formula & symmetry & functional & Eg (r2SCAN+SOC) [eV] & experiment \\
\hline
C10H8Cl2N2S2Sn & C2/c & r²SCAN with spin–orbit coupling & 2.77 & - \\
NaCa2Al4(CO3)4(OH)8Cl & P4/nmm & r²SCAN with spin–orbit coupling & 6.01 & - \\
RbGa3Br8 & C2/m & r²SCAN with spin–orbit coupling & 3.45 & - \\
Ca6Ge2O & P21/c & r²SCAN with spin–orbit coupling & 0.58 & - \\
Rb2AgSbS4 & P21/c, #14 & r²SCAN with spin–orbit coupling & 1.87 & - \\
Na2ZrI6 & R-3, #148 & r²SCAN with spin–orbit coupling & 1.78 & - \\
Fr2HgSe & Fm-3m, #225 & r²SCAN with spin–orbit coupling & 1.74 & - \\
Rb4K2SbAs & P-6m2 & r²SCAN with spin–orbit coupling & 0.43 & - \\
TaNbCo2Sn2 & Pm, #6 & r²SCAN with spin–orbit coupling & 1.15 & - \\
NH4PO2N2H4 & P21/c, #14 & r²SCAN with spin–orbit coupling & 5.22 & - \\
39H-carborundum & P3m1, #156 & r²SCAN with spin–orbit coupling & 2.27 & SiC (phase not stated): band gap = 2.3 eV (298 K, one of two polymorphs) \\
Ba2MgB2S6 & C2/m & r²SCAN with spin–orbit coupling & 2.15 & - \\
Na2(SH)I & P21/m, #11 & r²SCAN with spin–orbit coupling & 3.95 & - \\
CaPaTaS6 & P-31c, #163 & r²SCAN with spin–orbit coupling & 1.66 & - \\
SrTa2O3(PO4)2 & R-3m, #166 & r²SCAN with spin–orbit coupling & 3.08 & - \\
magnesium metagermanate & P21/m, #11 & r²SCAN with spin–orbit coupling & 3.91 & MgGeO3 (Pbca): optical gap = 5.68 eV (polycrystal, 295 K, diffuse reflectance) \\
Li5CoH8 & Cmmm, #65 & r²SCAN with spin–orbit coupling & 2.76 & - \\
Na3La9O3(BO3)8 & P-62m, #189 & r²SCAN with spin–orbit coupling & 4.55 & - \\
KNa3Cd4F12 & Im-3, #204 & r²SCAN with spin–orbit coupling & 4.02 & - \\
Sr2GeO4 & Pnma & r²SCAN with spin–orbit coupling & 4.60 & - \\
germanium(II) sulfide & Fddd, #70 & r²SCAN with spin–orbit coupling & 0.84 & GeS (orthorhombic, Pnma): band gap = 1.74 eV (4.2 K) \\
BaSr3Si2 & Pmc21 & r²SCAN with spin–orbit coupling & 0.34 & - \\
KLaTiO4 & P4/nmm, #129 & r²SCAN with spin–orbit coupling & 2.90 & band gap = 4.09 eV (powder) \\
C9H9NO2 & P-1, #2 & r²SCAN with spin–orbit coupling & 3.28 & - \\
C32H26O8 & P-1, #2 & r²SCAN with spin–orbit coupling & 1.85 & - \\
AgIn3P2Se2 & P-4m2 & r²SCAN with spin–orbit coupling & 0.44 & - \\
BaB2S4 & R-3, #148 & r²SCAN with spin–orbit coupling & 3.20 & - \\
Fr3Sb & Fm-3m, #225 & r²SCAN with spin–orbit coupling & 0.61 & - \\
BiInSe3 & R3m, #160 & r²SCAN with spin–orbit coupling & 0.53 & BiInSe3 (alloy, R-3m): band gap = 0.85 eV (film, optical) \\
C10H16Cl6 & C2/c, #15 & r²SCAN with spin–orbit coupling & 5.74 & - \\
BT4 & Pmmn, #59 & r²SCAN with spin–orbit coupling & 3.23 & band gap = 3.7 eV \\
Ba2PoF2 & I4/mmm, #139 & r²SCAN with spin–orbit coupling & 1.80 & - \\